Calculated properties

| formula | space group | system | theory | result | measured |
|---|---|---|---|---|---|
| L12 LiAl3 | - | +1.5% uniaxial strain along [111] | CHGNet 0.3.0 (machine-learned potential) | lowest Γ-point phonon frequency excluding acoustic modes (imaginary reported as negative) 143.4 cm^-1 | - |
| cubic Pb2SbTaO6 | Fm-3m | - | SevenNet-l3i5 (machine-learned potential) | lowest Γ-point phonon frequency excluding acoustic modes (imaginary reported as negative) -180.9 cm^-1 | - |
| ScCu2InO4 | C2/m | - | MACE-MPA-0 (machine-learned potential) | lowest Γ-point phonon frequency excluding acoustic modes (imaginary reported as negative) 80.61 cm^-1 | - |
| tetragonal Pd3Ni3Zn2N2 (palladium nickel zinc nitride) | P4mm | - | MACE-MPA-0 (machine-learned potential) | lowest Γ-point phonon frequency excluding acoustic modes (imaginary reported as negative) 57.30 cm^-1 | - |
| sellaite (MgF2) | - | - | PBEsol | lowest Γ-point phonon frequency excluding acoustic modes (imaginary reported as negative) 83.27 cm^-1; mean high-frequency relative permittivity 1.999 | electronic permittivity 1.9 (rutile) |
| tetragonal ordered Ga0.5Al0.5N | P4/mmm | +1.6% biaxial strain in the (001) plane, other dimensions held | PBEsol | lowest Γ-point phonon frequency excluding acoustic modes (imaginary reported as negative) 205.4 cm^-1; mean high-frequency relative permittivity 6.751; n_∞ (orientational average) 2.598 | Ga0.5Al0.5N (alloy, P63mc): electronic permittivity 4.4 (film, in the basal plane, infrared ellipsometry) |
| Ca2LaRuO6 | R-3 | - | SevenNet-l3i5 (machine-learned potential) | lowest Γ-point phonon frequency excluding acoustic modes (imaginary reported as negative) 121.1 cm^-1 | - |
| trigonal Sr3SiSe | P3m1 | at 1 GPa | PBE | lowest Γ-point phonon frequency excluding acoustic modes (imaginary reported as negative) 47.90 cm^-1 | - |
| GeSi3 | Pmc21 | - | PET-MAD-S 1.6 (machine-learned potential) | lowest Γ-point phonon frequency excluding acoustic modes (imaginary reported as negative) 81.82 cm^-1 | - |
| SnSe (tin selenide) | - | two-dimensional (2D) nanosheet, -1% biaxial strain in its plane | PBEsol | lowest Γ-point phonon frequency excluding acoustic modes (imaginary reported as negative) 39.21 cm^-1 | - |
| tetragonal NbP (niobium phosphide) | I4_1md | -0.5% biaxial strain in the (001) plane | PBEsol | lowest Γ-point phonon frequency excluding acoustic modes (imaginary reported as negative) 186.5 cm^-1 | - |
| fluorite-type LuH2 | - | +1.5% biaxial strain in the (110) plane, other dimensions held | PET-OMAD-S (machine-learned potential) | lowest Γ-point phonon frequency excluding acoustic modes (imaginary reported as negative) 1034 cm^-1 | - |